DFT results

r2SCAN gives CuBa2Si (space group R3m, No. 160) (same cell size and shape as Ba2PtSi) an e-ph resistivity at 300 K (I ∥ ab) of 48.45 μΩ-cm, a phonon-limited resistivity along the c axis at 300 K of 104.2 μΩ-cm, a λep of 0.409 and an electronic mean free path ℓ at 300 K of 6.946 nm.

PBEsol predicts that AlNaTe2 (space group C2, No. 5) (remark: without LO-TO splitting) has a highest-frequency Γ mode without LO–TO splitting of 357 cm^-1.

PBEsol predicts that Au4AgMg2 (space group I4/mmm, No. 139) has an elastic stiffness coefficient c33 of 131.9 GPa, an elastic stiffness coefficient c44 of 43.11 GPa, a ν_VRH of 0.359, a polycrystalline longitudinal sound velocity of 3.559 km/s, a S-wave velocity of the polycrystalline material of 1.668 km/s and a θD from the mean sound velocity of 211.9 K.

HISS predicts that Li2AgZn (space group P4/mmm) (at 6 GPa) has a V/N of 13.9 Å^3/atom.

BLYP gives ZrSrSi2O7 (space group C2, No. 5) a calculated minimum direct band gap of 4.838 eV.

r2SCAN predicts that ordered Hf0.25Zr0.75O2 (space group C222, No. 21) (same cell size and shape as HfTi3O8) has an average nearest-neighbor distance of 1.955 Å and an average distance from the Zr site to its 6 nearest neighbors of 1.994 Å.

r²SCAN+rVV10+SOC predicts that VZn2AcN4 (space group I-42m, No. 121) has a calculated minimum direct band gap of 1.791 eV.

HSE06 gives D019 SnFe3 (-1.2% equibiaxial strain in (0001)) a total magnetic moment per atom of 2.14 μB per atom. As measured, SnFe3 (P63/mmc) has a net moment of 1.7 μB/atom (at 2 K, by SQUID magnetometry, on a single crystal).

PBEsol predicts that BeLiP (space group F-43m, No. 216) has an electron effective mass of 0.29 mₑ.

PET-MAD-S 1.6 (machine-learned potential) predicts that GeS2 (space group P41212) (remark: without LO-TO splitting) has a highest-frequency Γ mode without LO–TO splitting of 429 cm^-1.

rVV10+U predicts that ordered LiAlS0.5Se1.5 (space group C2, No. 5) has a frequency of the lowest Γ-point optical mode (negative values denote imaginary frequencies) of 82.89 cm^-1.

PET-OMat-S (machine-learned potential) predicts that NiHfY (space group P4/nmm, No. 129) has a bulk modulus B of 84 GPa.

PBEsol gives Pd5Mo (space group Cmmm, No. 65) a θD from the mean sound velocity of 377.1 K.

r²SCAN-L gives Si3C (space group C2/m) (+1.5% biaxial strain in the (001) plane) a mean density of states in a window of roughly ±0.2 eV centred on EF of 0.248 states/eV per atom.

r²SCAN+SOC gives ZrScSi2P2 (space group P4mm, No. 99) a mean density of states in a window of roughly ±0.2 eV centred on EF of 0.457 states/eV per atom.

EAM (force field) gives Au5Pd (space group Cmmm, No. 65) a frequency of the lowest Γ-point optical mode (negative values denote imaginary frequencies) of 69.95 cm^-1.

r2SCAN gives thortveitite (Sc2Si2O7) (space group C2/m) a shortest center-to-vertex distance in the Sc coordination polyhedron of 2.093 Å and a distance from scandium to the furthest atom in its first coordination sphere of 2.193 Å.

PBEsol predicts that hcp Al (space group P63/mmc) (+2.4% shear strain between [1-100] and [0001]) has a calculated E_gap of 0.00 eV. In experiments on unstrained Al (Fm-3m), the band gap is 0 eV (a metal, no gap).

r2SCAN gives Y3Ni2Ag (space group P4/mmm) a mean density of states in a window of roughly ±0.2 eV centred on EF of 0.709 states/eV per atom.

WC gives TaNb2HfN4 (space group P3m1, No. 156) a mean density of states in a window of roughly ±0.2 eV centred on EF of 0.188 states/eV per atom.

BLYP predicts that Sn2PtAuPd (space group P3m1, No. 156) has a formation energy of -0.27 eV per atom.

PET-OMAD-S (machine-learned potential) predicts that Pt3TeSSe4 (space group Cm) (remark: doubtful: it includes the strain energy of another functional's geometry) has a formation energy of -0.39 eV per atom.

rev-vdW-DF2 gives Co2Rh3Ca2B4 (space group Fmmm, No. 69) a V/N of 12.6 Å^3/atom.

GFN1-xTB (tight binding) gives Ge3Si (space group Pmma) (-3% biaxial strain in the (010) plane) a V/N of 23.0 Å^3/atom.

PBEsol predicts that GaBAs2 (space group P-4m2, No. 115) (pressure: 9 GPa) (remark: doubtful: two programs disagree under PBEsol) has a κl,avg (300 K) of 61.72 W/mK, a κL,c(300 K) of 51.71 W/mK and an isotropic average of the lattice thermal conductivity tensor at 300 K in the absence of isotopic disorder of 64.41 W/mK.

PBEsol predicts that HgTl2Te2 (space group P2_1/m, No. 11) (remark: without LO-TO splitting) has a highest-frequency Γ mode without LO–TO splitting of 109 cm^-1.

r²SCAN+D3(BJ)+SOC predicts that ScZr2MgN (space group P4/mmm) has a mean density of states in a window of roughly ±0.2 eV centred on EF of 0.436 states/eV per atom.

BEEF-vdW predicts that AuPt5 (space group P4/mmm, No. 123) (+2.4% equibiaxial strain in (001)) has a mean density of states in a window of roughly ±0.2 eV centred on EF of 1.521 states/eV per atom and an average in-plane stress (tensile positive) of 2.251 GPa.

PBEsol+DMFT predicts that Co2PdPt5 (space group I4/mmm) (+1.2% uniaxial strain along [001]) has a largest long-lived d-shell local moment in the paramagnetic state of 1.756 μB, a highest instantaneous on-site magnetic moment of the d electrons of 1.975 μB and a mass enhancement factor of 3.826.

WC predicts that MgAu2Al (space group Fm-3m) has a mean density of states in a window of roughly ±0.2 eV centred on EF of 0.266 states/eV per atom and a Fermi velocity averaged over the Fermi surface of 13.02 10⁵ m/s.

MACE-MPA-0 (machine-learned potential) predicts that AgCs5O2Te (space group P4/mmm, No. 123) has a bulk modulus B of 19 GPa.

r2SCAN gives InPd3 (space group Pm-3m, No. 221) (uniaxial strain ∥ [001]: -1%) a mean density of states in a window of roughly ±0.2 eV centred on EF of 0.727 states/eV per atom, a Fermi velocity averaged over the Fermi surface of 3.876 10⁵ m/s, a strain energy Es of 0.193 meV/atom and a uniaxial stress σ (positive in tension) of -0.450 GPa.